formula, space group, system, experiment, functional, remark, result
NbAuS2, "P63/mmc, #194", -, -, GGA-PBEsol, -, volume 18.1 Å³/atom
Zr3SrN4, "R-3m, #166", -, -, "PBEsol, fully quasi-harmonic", -, mean linear thermal expansion at 300 K in the full quasi-harmonic approximation by PBEsol 7.9 10⁻⁶/K
CoNaAs, "P4/nmm, #129", -, -, r2SCAN meta-GGA, -, volume 17.4 Å³/atom
SmSbO4, "P21/c, #14", -, -, HSE06 hybrid DFT, 4f levels left out, calculated least direct gap 4.28 eV
LiHF2, "R-3m, #166", -, -, HSE06 hybrid DFT, -, calculated band gap 10.47 eV
Be, "P63/mmc, #194", -, -, "the learned potential PET-MAD, at its own relaxed structure and not DFT's", -, "volume in a learned potential, at its own relaxed structure 8.12 Å³ per atom; formation energy in a learned potential, at its own relaxed structures 0.089 eV per atom; energy above rivals in a learned potential, at its own relaxed structures 89 meV per atom"
ScCuTe2, "P2/m, #10", -, -, HSE06+D3, -, volume 24.1 Å³/atom
CsTaI6, R-3, -, -, r2SCAN meta-GGA, -, energy of formation -0.88 eV/atom
Na2GeTeO6, "P-31c, #163", temperature: 300, -, r2SCAN meta-GGA, -, "lattice thermal conductivity in its best direction at 300 K by the Boltzmann equation in r2SCAN 10.39 W/(m K); lattice thermal conductivity in r2SCAN at 300 K in the worst direction 3.20 W/(m K); ratio of the lattice thermal conductivity in r2SCAN at 300 K in the best direction to that in the worst 3.2; mean lattice thermal conductivity with one isotope of each element at 300 K by the Boltzmann equation in r2SCAN 8.09 W/(m K); mean width of the phonons, as a share of their frequency, in r2SCAN at 300 K 1.4 %; share of the lattice thermal conductivity that is tunnelling between modes at 300 K by the Boltzmann equation in r2SCAN 4 %"
SnZrO4, "Pmn21, #31", -, -, HSE06 hybrid DFT, -, calculated band gap 4.09 eV
CrSeCl, "Pmmn, #59", -, -, r2SCAN+rVV10, -, energy of formation -1.16 eV/atom
MoAsP, "Cmc21, #36", -, -, "PBEsol, quasi-harmonic to first order", -, mean linear thermal expansion at 300 K by PBEsol 6.3 10⁻⁶/K; mean linear thermal expansion from 300 to 1000 K by PBEsol 7.0 10⁻⁶/K; mean Grüneisen parameter at 300 K by PBEsol 1.38
Li2SiTe3, "Cmc21, #36", -, -, r2SCAN+rVV10, -, density 4.00 g/cm³; energy above competing phases 33 meV/atom; cohesive energy 3.20 eV/atom
AsOBr, "Pbcm, #57", -, -, r2SCAN+rVV10, -, energy of formation -0.89 eV/atom
Ir2Lu5, "C2/c, #15", -, volume = 23.72 Å³/atom (diffraction), r2SCAN meta-GGA, -, volume 24.1 Å³/atom
BiKTe2, "R-3m, #166", -, -, "r2SCAN, averaged at 300 K", -, mean hole mass 1.371 mₑ
SnCdK2S4, "Pc, #7", -, -, r2SCAN meta-GGA, -, static permittivity 8.3
MoF3, "R-3c, #167", -, volume = 14.10 Å³/atom (diffraction), r2SCAN meta-GGA, -, volume 14.1 Å³/atom
Ta3Li4Na5S12, "I-42m, #121", -, -, r2SCAN meta-GGA, -, hydrostatic piezoelectric coefficient 0.0 pC/N; largest piezoelectric shear coefficient 66.8 pC/N; largest coupling of a shear thickness vibration 16.6 %
Bi2GeTeSe3, "R3m, #160", -, -, r2SCAN+rVV10, -, energy of formation -0.31 eV/atom
Li2MgAu3, P-3m1, -, -, r2SCAN meta-GGA, -, density 11.01 g/cm³; energy above competing phases 3 meV/atom; cohesive energy 3.08 eV/atom; states at Fermi level 0.24 per eV per atom
ZrTiO4, Pca21, temperature: 300, -, Boltzmann equation in r2SCAN, -, "mean lattice thermal conductivity in r2SCAN at 300 K 3.49 W/(m K); lattice thermal conductivity in its worst direction at 300 K by the Boltzmann equation in r2SCAN 2.54 W/(m K); ratio of the best direction's lattice thermal conductivity to the worst's at 300 K by the Boltzmann equation in r2SCAN 1.58; mean width of the phonons, as a share of their frequency, in r2SCAN at 300 K 2.6 %; share of the lattice thermal conductivity that is tunnelling between modes at 300 K by the Boltzmann equation in r2SCAN 21 %"
FeAs2P2, "C2221, #20", -, -, "r2SCAN, of the electrons alone", -, refractive index 4.728; birefringence 0.342
CsCl-type CuLu, -, -, -, "r2SCAN, from the optical spectrum", -, plasma energy of the free electrons 5.71 eV